Computed values

- InCrNbO7 (space group Pca21): r2SCAN+rVV10 formation enthalpy -2.11 eV per atom
- Li4Mg2Mn2Sc3AlO12 (space group C2): r2SCAN+U formation enthalpy -2.96 eV per atom
- Ga2MoTiGe2 (space group P1, no. 1): r²SCAN formation enthalpy -0.28 eV per atom
- Ta4KC2N4 (space group P21/m, no. 11): r²SCAN formation enthalpy -0.91 eV per atom
- Mn2Ti2GeAs (space group Pmc21, no. 26): r²SCAN formation enthalpy -0.66 eV per atom
- TaAgCs2Te4 (space group Fddd, no. 70): r²SCAN formation enthalpy -0.83 eV per atom
- Hg2Hf3N2 (space group R-3m, no. 166): r2SCANh formation enthalpy -1.09 eV per atom
- GdW3(N3)24 (space group P3): r2SCAN+rVV10 formation enthalpy 0.55 eV per atom
- Sc23AgSe24S24 (space group P1, no. 1): r²SCAN formation enthalpy -1.61 eV per atom
- VTaBC (space group Cmcm, no. 63): GGA-PBEsol formation enthalpy -0.78 eV per atom
- barium iodide (space group P-3m1, no. 164): optB86b-vdW formation enthalpy -1.78 eV per atom [experimental value: BaI2 (Pnma): formation enthalpy -605.5 kJ/mol (298.15 K, solution calorimetry)]
- RuC2O2I2 (space group C2/c, no. 15): r2SCAN+rVV10 formation enthalpy -0.65 eV per atom
- Rb3SbTe4 (space group Pnma, no. 62): r2SCAN+rVV10 formation enthalpy -0.81 eV per atom
- BeAg8Mg3 (space group Amm2, no. 38): GGA-PBEsol formation enthalpy -0.10 eV per atom
- Rh6Ni6Y2As8H (space group P1, no. 1), without spin polarization: r²SCAN formation enthalpy -0.57 eV per atom
- Fe11Cr(CO3)12 (space group P-1): r2SCAN+U formation enthalpy -1.62 eV per atom